According to DFT (r2SCAN), zinc-blende GaP in F-43m has a lattice parameter a of 5.449 angstrom. In experiments on GaP (F-43m), a = 5.44 Å (zincblende, 298 K). At the DFT-PBEsol level, CaPbZrHfO6 in R3m, No. 160 (remark: doubtful) shows a CBM effective mass of 0.44 m0. At the PET-OMat-S (machine-learned potential) level, Pd4Se3S5 in R3, No. 146 shows a Voigt–Reuss–Hill shear modulus of 11.65 GPa, a VRH Young's modulus of 33.42 GPa, a highest zone-center phonon frequency of the computed cell of 426.4 cm-1, a νH of 0.435, a longitudinal wave velocity of the polycrystalline aggregate of 4.074 km s⁻¹ and a speed of sound (shear waves, polycrystal) of 1.384 km s⁻¹. At the DFT-PBEsol level, GeSi2C2Sn in P3m1, No. 156 shows a lattice parameter a of 3.489 angstrom and a lattice parameter c of 8.763 angstrom. At the DFT (r2SCAN) level, SnSe2 in I-42d, No. 122 shows a cell volume per atom of 32.5 A^3/atom. As measured, SnSe2 (P-3m1) has a volume of 25.74 Å³/atom (diffraction). According to DFT (LDA), a neutral Si vacancy (site 4 of 4) in SnSi4C5 in P3m1 (30-atom cell, from the pure elements) (remark: doubtful: it includes the strain energy of another functional's geometry) has a formation energy E_f of 7.89 eV. At the rVV10 level, a free-standing 2D crystal of WS2 in P6_3/mmc, No. 194 (1L) (remark: doubtful: it includes the strain energy of another functional's geometry) shows a formation energy of -0.80 eV atom⁻¹. At the PET-OMAD-S (machine-learned potential) level, neutral W on the Nb site in Nb2W3 in I4/mmm, No. 139 (in the tungsten-rich limit, using a cell of 25 atoms) shows a formation energy E_f of -0.08 eV.